Calculated properties

GGA-PBEsol gives B2 MgY a V/N of 26.5 Å3/atom. As measured, it has a volume of 27.37 Å³/atom (diffraction).